In experiments on Al0.8Sc0.2N (alloy, P63mc), the band gap is 5.0 eV (film, absorption edge from spectroscopic ellipsometry). At the hybrid DFT (HSE06) level, the scandium aluminum nitride ScAl4N5 (No. 44) shows a theoretical energy gap of 4.04 eV.
According to HISS, a 2D form of F8MgO2V2 (No. 12) (thickness of 2 layers) has an electron affinity of 5.54 eV.
According to r2SCAN+SOC, the neutral Nb vacancy in intermetallic Nb2RuIr9 (No. 123) (48-atom host supercell) has a DOS near E_F (about ±0.4 eV) of 0.695 states/eV per atom.
At the PBEsol+SOC level, a (110)-oriented surface of intermetallic Fe2IrAl3 (No. 123) (thickness t = 4.1 Å) shows a largest local magnetic moment (spin contribution) of 2.161 Bohr magnetons and a largest magnitude of the atomic orbital moment μ_L of 0.063 Bohr magnetons.
At the DFT (r2SCAN) level, a (010)-oriented surface of GeNi2Si (No. 26) (thickness t = 5.6 Å) shows a mean nearest-neighbour distance of 2.259 Å, an extent of the slab's atomic coordinates along the surface normal of 4.260 Å and a shortest interatomic distance d_min of 2.210 Å.
At the r2SCAN+D3(BJ) level, a 2D form of Nb2PdS4Se2 (No. 12) (thickness 1 layer) shows a ΔE_f of -0.88 eV atom⁻¹.
According to PBEsol+DMFT, the neutral Fe vacancy in quadruple perovskite CdCu3Fe4O12 (40-atom host supercell) has a largest local d moment surviving at long times in the paramagnet of 4.456 Bohr magnetons and a max. instantaneous d moment of 4.520 Bohr magnetons.
According to DFT (r2SCAN), intermetallic MgHfNi2 (No. 123) has a V/N of 14.7 Å³ per atom.
At the r2SCAN+D3(BJ) level, the neutral Cs vacancy (site 3 of 3) in cesium rubidium sulfide Cs3RbS2 (No. 115) (24-atom host supercell) shows a total spin moment per cell of 1 Bohr magnetons and a largest local magnetic moment (spin contribution) of 0.146 Bohr magnetons.
According to hybrid DFT (HSE06), the indium gallium aluminum phosphide InGa2AlP4 (No. 25) has a theoretical maximum bandgap in the neighbourhood of the Fermi energy of 2.226 eV and a theoretical occupied-unoccupied gap of 2.226 eV.
At the DFT (r2SCAN) level, a (110)-oriented surface of intermetallic Sc4Rh3Cu (No. 123) (thickness t = 4.5 Å) shows a DOS near E_F (about ±0.2 eV) of 0.505 states/eV per atom.
At the DFT-PBEsol level, the (010) surface of Zr2CoS4 (Cm) (8.9 Å film) shows a DOS near E_F (about ±0.2 eV) of 0.397 states/eV per atom, a spin polarisation of the electronic states near the Fermi level of -64.66 % and a largest local magnetic moment (spin contribution) of 1.407 Bohr magnetons.
According to PET-OMat-S (machine-learned potential), a (100)-oriented surface of Fe2Na2OSe2 (No. 139) (thickness t = 8.0 Å) has a surface energy of 0.58 J/m².
At the hybrid DFT (HSE06) level, intermetallic IrRuRh3Pt2 (No. 8) shows a DOS near E_F (about ±0.4 eV) of 0.883 states/eV per atom and a Ru2Rh3Pt2–Ir2Rh3Pt2 mixing energy (C2/m endmembers as reference) of -5.936 meV/atom.
Measurements on MgO3Sn (phase not stated) find an optical gap of 3.38 eV (film, direct allowed, spray-deposited from 1:1 Mg:Sn solution, annealed at 500 C, Tauc plot). According to DFT (r2SCAN), ilmenite MgO3Sn has a theoretical energy gap of 3.50 eV.
At the HSEsol level, Si5C (P-4m2) shows a DOS near E_F (about ±0.4 eV) of 0.019 states/eV per atom.
At the DFT (LDA) level, the vanadium tungsten silicide VW2Si6 (No. 21) shows a DOS near E_F (about ±0.4 eV) of 0.279 states/eV per atom.
At the DD-r2SCANH level, a neutral Kr interstitial in potassium nickel rhodium chloride KNiRhCl6 (No. 149) (27-atom host supercell) shows a theoretical maximum bandgap in the neighbourhood of the Fermi energy of 4.439 eV, a theoretical occupied-unoccupied gap of 4.439 eV, a total spin moment per cell of 6 Bohr magnetons and a largest local magnetic moment (spin contribution) of 1.723 Bohr magnetons.
According to MVS, a (100)-oriented surface of intermetallic TaIrNiZn (No. 119) (thickness t = 7.8 Å) has a work function Φ of 4.75 eV.
At the DFT (r2SCAN) level, a (010)-oriented surface of intermetallic TaNb2W2Mo (No. 65) (thickness t = 11.4 Å) shows a mean nearest-neighbour distance of 2.739 Å, an extent of the slab's atomic coordinates along the surface normal of 9.246 Å and a shortest interatomic distance d_min of 2.673 Å.
At the DFT-PBEsol level, Ni-site Pd (next to 4 Cu and 8 Ni) in intermetallic Ni3Cu (No. 12) (substituted fraction x = 1/27) shows a substitution energy E_sub of 0.13 eV.
According to DFT (LDA), S3Se2Sr6Te (No. 8) (remark: doubtful: it includes the strain energy of another functional's geometry) has a ΔE_f of -2.26 eV atom⁻¹.
According to rev-vdW-DF2, Re substituting for Si in fluorite-type CoSi2 (Fm-3m) (1 in 16) has a DOS near E_F (about ±0.4 eV) of 0.318 states/eV per atom.
According to DFT-PBEsol, the strontium copper germanide SrCu3Ge2 (No. 12) has a lowest zone-center optical phonon frequency (negative if imaginary) of 60.19 cm-1.